## MnFe2Ni9 (space group P-3m1), +0.75% uniaxial strain along [1-100]
PBEsol results
lattice constant a: 4.967 Å
c-axis lattice parameter: 6.048 Å
mass per unit volume: 8.975 g/cm3
mean distance to the closest neighbouring atom: 2.458 Å
shortest center-to-vertex distance in the Fe coordination polyhedron: 2.462 Å
first-shell Fe bond distance (max.): 2.484 Å

## cubic Pb2BiTaO6 (space group Fm-3m)
LDA results
lattice constant a: 8.414 Å
mass per unit volume: 10.04 g/cm3
mean distance to the closest neighbouring atom: 2.186 Å

## monoclinic SnGeBi2Te5 (space group Cm), ε_[100] = +3.6%, uniaxial
PBEsol results
lattice constant a: 14.16 Å
unit-cell parameter b: 6.169 Å
c-axis lattice parameter: 9.819 Å
mass per unit volume: 6.955 g/cm3
mean distance to the closest neighbouring atom: 2.951 Å
shortest center-to-vertex distance in the Ge coordination polyhedron: 2.833 Å

## orthorhombic BST50 (space group Imm2), ε_biax = +1.5% in the (001) plane
PBEsol results
lattice constant a: 5.664 Å
unit-cell parameter b: 7.961 Å
c-axis lattice parameter: 5.551 Å
mass per unit volume: 5.529 g/cm3
mean distance to the closest neighbouring atom: 2.062 Å
shortest center-to-vertex distance in the Ba coordination polyhedron: 2.716 Å

## wurtzite copper(I) chloride, ε_[1-100] = +1%, uniaxial
PBE results
lattice constant a: 3.854 Å
c-axis lattice parameter: 6.324 Å
mass per unit volume: 4.073 g/cm3
mean distance to the closest neighbouring atom: 2.345 Å
shortest center-to-vertex distance in the Cu coordination polyhedron: 2.345 Å
first-shell Cu bond distance (max.): 2.364 Å
experiment: unstrained CuCl (P63mc): a = 3.91, c = 6.42 Å (high-temperature form, above 412 C); unstrained CuCl (sphalerite, F-43m): density 4.139 g/cm³ (298 K, X-ray density)

## rhombohedral Sr3MgPtO6 (space group R-3c)
PBE results
lattice constant a: 9.729 Å
c-axis lattice parameter: 11.23 Å
mass per unit volume: 6.257 g/cm3
mean distance to the closest neighbouring atom: 2.182 Å
experiment: a = 9.643, c = 11.111 Å (293 K, diffraction)

## orthorhombic Mg14SnSb (space group Amm2), ε_biax = -1.6% in the (001) plane
PBEsol results
lattice constant a: 9.920 Å
unit-cell parameter b: 6.689 Å
c-axis lattice parameter: 10.73 Å
mass per unit volume: 2.708 g/cm3
mean distance to the closest neighbouring atom: 3.083 Å
shortest center-to-vertex distance in the Sn coordination polyhedron: 3.089 Å

## NbMo2ReS8 (space group P-6m2)
PBE+D3(BJ) results
lattice constant a: 3.201 Å
c-axis lattice parameter: 23.71 Å
mass per unit volume: 5.742 g/cm3
mean distance to the closest neighbouring atom: 2.412 Å

## monoclinic GeSiO4 (space group P2_1)
PBE results
lattice constant a: 5.079 Å
unit-cell parameter b: 5.115 Å
c-axis lattice parameter: 7.145 Å
mass per unit volume: 2.947 g/cm3
mean distance to the closest neighbouring atom: 1.673 Å
∠(a, c) of the conventional cell: 90.27 degrees

## cubic perovskite CaVO3, at a pressure of 12 GPa
PBE results
lattice constant a: 3.733 Å
mass per unit volume: 4.438 g/cm3
mean distance to the closest neighbouring atom: 2.021 Å
shortest center-to-vertex distance in the V coordination polyhedron: 1.867 Å
first-shell V bond distance (max.): 1.867 Å
relative volume variation: -5.492 %
experiment: CaVO3 (cubic perovskite, Pm-3m) at ambient pressure: a = 3.76 Å; CaVO3 (perovskite type, Pnma) at ambient pressure: density 4.291 g/cm³ (X-ray cell volume)

## WSeS (space group P-3m1), -1.2% uniaxial strain along [1-100]
PBE+D3(BJ) results
lattice constant a: 3.187 Å
c-axis lattice parameter: 24.98 Å
mass per unit volume: 8.847 g/cm3
mean distance to the closest neighbouring atom: 2.464 Å
shortest center-to-vertex distance in the S coordination polyhedron: 2.410 Å
first-shell S bond distance (max.): 2.421 Å

## tetragonal γ-lithium aluminate, ε_biax = +1.6% in the (001) plane
PBEsol results
lattice constant a: 5.256 Å
c-axis lattice parameter: 6.186 Å
mass per unit volume: 2.562 g/cm3
mean distance to the closest neighbouring atom: 1.813 Å
shortest center-to-vertex distance in the Li coordination polyhedron: 1.949 Å
first-shell Li bond distance (max.): 2.067 Å
experiment: unstrained LiAlO2 (P41212): a = 5.169, c = 6.268 Å; unstrained LiAlO2 (γ, P41212): density 2.61 g/cm³ (theoretical (X-ray) density, from crystallographic data)

## rhombohedral In4Ga3P2As5 (space group R3m), ε_biax = -1.2% in the (0001) plane
PBE results
lattice constant a: 4.144 Å
c-axis lattice parameter: 72.76 Å
mass per unit volume: 5.086 g/cm3
mean distance to the closest neighbouring atom: 2.527 Å
shortest center-to-vertex distance in the Ga coordination polyhedron: 2.479 Å
first-shell Ga bond distance (max.): 2.523 Å

## orthorhombic barium titanate
PBE results
lattice constant a: 3.982 Å
unit-cell parameter b: 5.808 Å
c-axis lattice parameter: 5.860 Å
mass per unit volume: 5.715 g/cm3
mean distance to the closest neighbouring atom: 2.069 Å
shortest Ti nearest-neighbor distance: 1.849 Å
experiment: a = 3.99, b = 5.669, c = 5.682 Å (diffraction, on the paper's own axes); BaTiO3 (P4mm): density 6.08 g/cm³

## tetragonal dimolybdenum nitride (space group I4_1/amd), ε_biax = -1% in the (110) plane
PBE results
lattice constant a: 4.249 Å
c-axis lattice parameter: 7.936 Å
mass per unit volume: 9.547 g/cm3
mean distance to the closest neighbouring atom: 2.081 Å
shortest center-to-vertex distance in the Mo coordination polyhedron: 2.081 Å
first-shell Mo bond distance (max.): 2.127 Å
experiment: unstrained Mo2N (tetragonal, I41/amd): a = 4.21, c = 8.06 Å; unstrained Mo2N (β, tetragonal, I41/amd): density 9.3 g/cm³

## orthorhombic TaV2W3 (space group Cmmm), ε_[100] = +0.75%, uniaxial
LDA results
lattice constant a: 3.124 Å
unit-cell parameter b: 4.436 Å
c-axis lattice parameter: 12.85 Å
mass per unit volume: 15.55 g/cm3
mean distance to the closest neighbouring atom: 2.609 Å
shortest center-to-vertex distance in the V coordination polyhedron: 2.588 Å

## Eu2MgO3 (space group Immm)
PBEsol results
lattice constant a: 3.282 Å
unit-cell parameter b: 4.855 Å
c-axis lattice parameter: 10.24 Å
mass per unit volume: 7.659 g/cm3
mean distance to the closest neighbouring atom: 2.283 Å
shortest center-to-vertex distance in the Eu coordination polyhedron: 2.379 Å

## orthorhombic TaVWN3 (space group Amm2)
r2SCAN results
lattice constant a: 2.808 Å
unit-cell parameter b: 2.862 Å
c-axis lattice parameter: 14.80 Å
mass per unit volume: 12.78 g/cm3
mean distance to the closest neighbouring atom: 2.151 Å
shortest center-to-vertex distance in the Ta coordination polyhedron: 2.158 Å

## trigonal In2AlTe2S2 (space group P3m1), at a pressure of 1.5 GPa
PBE+D3(BJ) results
lattice constant a: 4.177 Å
c-axis lattice parameter: 12.27 Å
mass per unit volume: 5.159 g/cm3
mean distance to the closest neighbouring atom: 2.606 Å
shortest center-to-vertex distance in the Te coordination polyhedron: 2.713 Å
first-shell Te bond distance (max.): 2.980 Å

## TaW2Mo3N6 (space group P3m1)
PBEsol results
lattice constant a: 2.954 Å
c-axis lattice parameter: 18.71 Å
mass per unit volume: 10.81 g/cm3
mean distance to the closest neighbouring atom: 1.970 Å
shortest center-to-vertex distance in the Mo coordination polyhedron: 1.949 Å
first-shell Mo bond distance (max.): 2.047 Å

## rhombohedral Mg4MnO5 (space group R-3m), ε_[0001] = -1.6%, uniaxial
PBE results
lattice constant a: 3.044 Å
c-axis lattice parameter: 36.72 Å
mass per unit volume: 3.926 g/cm3
mean distance to the closest neighbouring atom: 2.131 Å
shortest center-to-vertex distance in the Mg coordination polyhedron: 2.114 Å
first-shell Mg bond distance (max.): 2.131 Å

## trigonal Ga3N2Sb (space group P3m1), ε_biax = +2.25% in the (0001) plane
r2SCAN+rVV10 results
lattice constant a: 3.229 Å
c-axis lattice parameter: 11.31 Å
mass per unit volume: 5.836 g/cm3
mean distance to the closest neighbouring atom: 2.088 Å
shortest center-to-vertex distance in the N coordination polyhedron: 1.947 Å
first-shell N bond distance (max.): 1.989 Å

## orthorhombic W3MoS8 (space group Imm2)
PBE+D3(BJ) results
lattice constant a: 3.153 Å
unit-cell parameter b: 24.23 Å
c-axis lattice parameter: 5.461 Å
mass per unit volume: 7.198 g/cm3
mean distance to the closest neighbouring atom: 2.404 Å
shortest center-to-vertex distance in the S coordination polyhedron: 2.399 Å

## orthorhombic Mg3Cd3Zn2O8 (space group Pmm2)
r2SCAN results
lattice constant a: 3.103 Å
unit-cell parameter b: 8.882 Å
c-axis lattice parameter: 6.344 Å
mass per unit volume: 6.352 g/cm3
mean distance to the closest neighbouring atom: 2.125 Å
shortest center-to-vertex distance in the Mg coordination polyhedron: 2.078 Å

## Ga7P6As (space group Imm2)
PBE results
lattice constant a: 3.918 Å
unit-cell parameter b: 27.41 Å
c-axis lattice parameter: 5.534 Å
mass per unit volume: 4.184 g/cm3
mean distance to the closest neighbouring atom: 2.389 Å
shortest center-to-vertex distance in the Ga coordination polyhedron: 2.379 Å

## orthorhombic Cs2NiP2 (space group Cmcm)
PBE results
lattice constant a: 6.992 Å
unit-cell parameter b: 14.74 Å
c-axis lattice parameter: 5.946 Å

## 10H-zinc sulfide (space group P6_3mc), ε_biax = +1.6% in the (0001) plane
r2SCAN results
lattice constant a: 3.870 Å
c-axis lattice parameter: 30.84 Å
mass per unit volume: 4.045 g/cm3
mean distance to the closest neighbouring atom: 2.338 Å
shortest center-to-vertex distance in the S coordination polyhedron: 2.337 Å
first-shell S bond distance (max.): 2.357 Å
experiment: unstrained ZnS (wurtzite 10H, P63mc): a = 3.824, c = 31.2 Å; unstrained ZnS (wurtzite, P63mc): density 4.087 g/cm³ (298 K, artificial, 0.15% Fe total impurity)

## olivine magnesium manganese silicate
PBE+U results
lattice constant a: 10.67 Å
unit-cell parameter b: 6.195 Å
c-axis lattice parameter: 4.836 Å

## orthorhombic Pb4HfZrSn2O12 (space group Amm2), ε_biax = +1% in the (100) plane
PBEsol results
lattice constant a: 8.113 Å
unit-cell parameter b: 8.286 Å
c-axis lattice parameter: 8.440 Å
mass per unit volume: 8.943 g/cm3
mean distance to the closest neighbouring atom: 2.128 Å
shortest center-to-vertex distance in the O coordination polyhedron: 1.980 Å

## trigonal Hg6S2Se3Te (space group P3m1), ε_biax = +2% in the (0001) plane
r2SCAN results
lattice constant a: 4.442 Å
c-axis lattice parameter: 21.06 Å
mass per unit volume: 7.533 g/cm3
mean distance to the closest neighbouring atom: 2.656 Å
shortest center-to-vertex distance in the Te coordination polyhedron: 2.795 Å
first-shell Te bond distance (max.): 2.859 Å

## trigonal TaW2MoN4 (space group P3m1), ε_biax = +2.4% in the (0001) plane
PBEsol results
lattice constant a: 3.040 Å
c-axis lattice parameter: 12.22 Å
mass per unit volume: 11.90 g/cm3
mean distance to the closest neighbouring atom: 1.967 Å
shortest center-to-vertex distance in the W coordination polyhedron: 1.950 Å
first-shell W bond distance (max.): 2.088 Å

## tetragonal HfSiS (space group P4/nmm)
PBEsol results
lattice constant a: 3.495 Å
c-axis lattice parameter: 7.935 Å
mass per unit volume: 8.179 g/cm3
mean distance to the closest neighbouring atom: 2.572 Å
experiment: a = 3.52, c = 8 Å (tetragonal PbFCl type)